Calculated properties

Task: estimate the r2SCAN+D3(BJ)-ATM result for Br5NbRb2Se (I4mm, No. 107) (remark: doubtful).
Answer: orientationally averaged effective hole mass (harmonic average) 1.231 m_e

Q: What does DFT-LDA give for GaLaMgZn2 (I-4m2, No. 119)?
A: The calculated band gap E_g is 0.00 eV.

Q: What does r2SCAN meta-GGA give for ordered Ta1.5Nb0.5VN3 (P-6, No. 174)?
A: The intrinsic resistivity at 300 K is 18.2 μΩ·cm.

Q: What does PET-OMAD-S (machine-learned potential) give for LaNaSe2 (P-3m1, No. 164)?
A: The stiffness matrix element C44 is 18.68 GPa, the Poisson's ratio (Voigt–Reuss–Hill average) is 0.275, the longitudinal wave speed c_L in a polycrystal is 3.425 km/s, the transverse wave speed c_T in a polycrystalline solid is 1.909 km/s and the Debye temperature from elastic wave velocities is 207.2 K.

Task: estimate the HSE12s result for Ge2Si (Pnnm, No. 58).
Answer: calculated band gap E_g 0.00 eV

Q: What does DFT (PBEsol) give for ordered In0.6Al0.4P0.6As0.4 (R3m, No. 160) (at 6 GPa)?
A: The V/N is 22.6 Å3/atom.

Q: What does DFT-LDA give for MgGeAsP (I212121)?
A: The orientationally averaged effective hole mass (harmonic average) is 0.210 m_e, the isotropic shear modulus μ (Hill approximation) is 28.70 GPa, the aggregate Young's modulus Y (VRH) is 75.17 GPa, the frequency of the highest optical mode at Γ in the computed cell is 370.6 cm^-1, the excess enthalpy over a mechanical mixture of I-42d MgGeP2 and I-42d MgGeAs2 is 3.974 meV/atom and the Poisson's ratio (Voigt–Reuss–Hill average) is 0.309.

Task: estimate the HSE06 hybrid DFT result for Al7P2As3Sb2 (R3m).
Answer: V/N 23.9 Å3/atom

Task: estimate the PET-MAD-S 1.6 (machine-learned potential) result for Bi5Ga5InP (P3m1, No. 156).
Answer: softest optical mode frequency at q = 0 (negative if unstable) 21.12 cm^-1

Q: What does OFR2 give for CrRuVZr (P4mm, No. 99)?
A: The electronic DOS in a window of about ±0.2 eV centered on the Fermi energy is 0.648 states/eV per atom, the Fermi-surface average of v_F is 3.923 10⁵ m/s, the spin polarization near the Fermi level is -36.80 % and the highest spin moment of any atom is 0.999 μ_B.

Task: estimate the r2SCAN+D3(BJ) result for LaLuO3 (P-6m2).
Answer: calculated band gap E_g 2.24 eV
As measured, LaLuO3 (perovskite, Pnma) has an optical gap of 5.6 eV.

Q: What does r2SCAN meta-GGA give for BeHMgP (P3m1, No. 156)?
A: The lattice parameter along the a axis is 3.575 Å, the unit-cell edge length c is 4.375 Å, the mass density is 2.239 g/cm³ and the mean nearest-neighbour (NN) spacing is 1.807 Å.

Task: estimate the r2SCAN+D3(BJ)-ATM result for KZnSO4F (C2/c).
Answer: calculated band gap E_g 4.96 eV

Q: What does PBEsol+DMFT give for S2Se4Ti3 (P3m1, No. 156) (-1% biaxial strain in the (0001) plane)?
A: The maximum long-time d-shell magnetic moment in the paramagnetic phase is 0.040 μ_B, the highest instantaneous on-site magnetic moment of the d electrons is 1.478 μ_B and the quasiparticle mass enhancement is 1.093.

Q: What does HSEsol give for TiNb5N6 (P-62m)?
A: The electronic DOS in a window of about ±0.4 eV centered on the Fermi energy is 0.229 states/eV per atom.

Task: estimate the TM result for 2H-MoTe2 (P63/mmc) (remark: doubtful: it includes the strain energy of another functional's geometry).
Answer: ΔE_f -0.35 eV atom⁻¹
In experiments on MoTe2 (P21/m), the formation enthalpy is -84 kJ/mol (powder, 298.15 K, quoted from O'Hare and Hope).

Task: estimate the HSE06 hybrid DFT result for CoNi2Zn3 (P4/mmm).
Answer: calculated band gap E_g 0.00 eV

Task: estimate the HSE06 hybrid DFT result for B3N4Ti (Pm, No. 6).
Answer: bulk modulus B_0 265 GPa

Task: estimate the vdW-DF3-opt1 result for Nb2Pb (I4/mmm, No. 139) (remark: without LO-TO splitting).
Answer: highest phonon wavenumber at q = 0 (without LO–TO splitting) 204 cm^-1

Q: What does HSE06 hybrid DFT give for Au2Co4MgMnN2 (I4/mmm, No. 139)?
A: The V/N is 12.4 Å3/atom.

Task: estimate the DFT (PBEsol) result for WP2 (Cmc21) (+6.75% shear strain between [010] and [100]).
Answer: intrinsic resistivity at 300 K 38.4 μΩ·cm

Task: estimate the HISS result for ordered AlP0.5Sb0.5 (Pmc21, No. 26) (+2.4% uniaxial strain along [001], other dimensions held).
Answer: calculated lowest direct bandgap 1.754 eV

Q: What does HSE06 hybrid DFT give for ordered Ge0.625Si0.375 (Cm, No. 8)?
A: The V/N is 21.8 Å3/atom.

Task: estimate the DFT (PBEsol) result for ordered TiMoGe0.5Si0.5 (P4mm, No. 99).
Answer: calculated band gap E_g 0.00 eV